{"compound": "B10 Th2 Zr3", "space_group": "P6/mmm", "method": "r2SCAN", "E_f [eV per atom]": -0.8}
{"compound": "Mo2N", "space_group": "P63/mmc", "method": "r2SCAN", "E_f [eV per atom]": -0.3, "experiment": "Mo2N (phase not stated): formation enthalpy = -19.5 kcal/mol (298 K)"}
{"compound": "Li1 N1 Sr1", "space_group": "P4_2/mmc", "method": "r2SCAN", "E_f [eV per atom]": -0.6}
{"compound": "NaVO3·H2O", "space_group": "P1", "method": "r²SCAN+rVV10", "E_f [eV per atom]": -1.9}
{"compound": "LiMoN2", "space_group": "R3m", "method": "PBE", "E_f [eV per atom]": -0.5, "experiment": "LiMoN2 (R3): formation enthalpy = -390 kJ/mol, or -1 eV/atom (high-temperature calorimetry)"}
{"compound": "Br1 I6 Li1 Zn1", "space_group": "P1", "method": "r2SCAN", "E_f [eV per atom]": -0.6}
{"compound": "Br5 Sb1 Zn4", "space_group": "Pmm2", "method": "r²SCAN+rVV10", "E_f [eV per atom]": -0.7}
{"compound": "PbNbS2", "space_group": "P63/mmc", "method": "r2SCAN", "E_f [eV per atom]": -1.0}
{"compound": "La4Bi3Te", "space_group": "Pm-3m", "method": "r2SCAN", "E_f [eV per atom]": -1.5}
{"compound": "Al5 Co1 Sc1", "space_group": "P4/mmm", "method": "PBEsol", "E_f [eV per atom]": -0.5}
{"compound": "Cl3 Sb1", "space_group": "R-3", "method": "r²SCAN+D4", "E_f [eV per atom]": -1.1, "experiment": "Cl3 Sb1 (Pnma): formation enthalpy = -382.17 kJ/mol (298 K)"}
{"compound": "CsCu3S2", "space_group": "P-3m1", "method": "r²SCAN+rVV10", "E_f [eV per atom]": -0.6}
{"compound": "Ba1 Nb1 O6 Ta1", "space_group": "P-6", "method": "PBEsol", "E_f [eV per atom]": -3.0}
{"compound": "Th5In3", "space_group": "P63/mcm", "method": "r2SCAN", "E_f [eV per atom]": -0.3}
{"compound": "B8 Hf1 Sn3 Zr6", "space_group": "P-6m2", "method": "PBEsol", "E_f [eV per atom]": -0.9}
{"compound": "Cd1 Pb1 Yb2", "space_group": "P4/mmm", "method": "r2SCAN", "E_f [eV per atom]": -0.6}
{"compound": "K2Ag2SnSe4", "space_group": "C222", "method": "r²SCAN+rVV10", "E_f [eV per atom]": -0.7}
{"compound": "Bi1 Li1 S2", "space_group": "I4_1/amd", "method": "r²SCAN+rVV10", "E_f [eV per atom]": -0.9}
{"compound": "KBa4Nb3S12", "space_group": "P21", "method": "r²SCAN+rVV10", "E_f [eV per atom]": -1.7}
{"compound": "1T-TiSe2", "method": "r2SCAN", "E_f [eV per atom]": -1.3}
{"compound": "Ag2GaS2Cl", "space_group": "Cmc21", "method": "r²SCAN+rVV10", "E_f [eV per atom]": -0.6}
{"compound": "N2 Th1 Zn1", "space_group": "Cmcm", "method": "r2SCAN", "E_f [eV per atom]": -1.1}
{"compound": "Cs2 F2 O2 Zr1", "space_group": "I4/mmm", "method": "r²SCAN+rVV10", "E_f [eV per atom]": -3.2}
{"compound": "Bi1 Br3 Mg3", "space_group": "Pm-3m", "method": "r²SCAN+rVV10", "E_f [eV per atom]": -1.1}